BLYP predicts that the In2GaAlN4(010) surface (Cm) (5.0-Å-thick slab) (remark: doubtful: it includes the strain energy of another functional's geometry) has a γ_surf of 1.36 J m⁻².

RPBE+D3 predicts that hexagonal cadmium telluride has a calculated smallest direct gap of 0.758 eV. Measurements on CdTe (P63mc) find a band gap of 1.47 eV (film, UV-Vis absorption).

GGA-PBE gives WMo (Cmmm) a lattice parameter along the a axis of 3.174 Å, a length of lattice vector b of 4.485 Å, a unit-cell parameter c of 13.46 Å, a theoretical density of 14.55 g/cm³, an average nearest-neighbor distance of 2.742 Å and a minimum interatomic distance of 2.738 Å.

GGA-PBE gives the (11-20) surface of AgCuAl2O4 (P-6m2) (7.3 Å film) an electron affinity of 3.60 eV.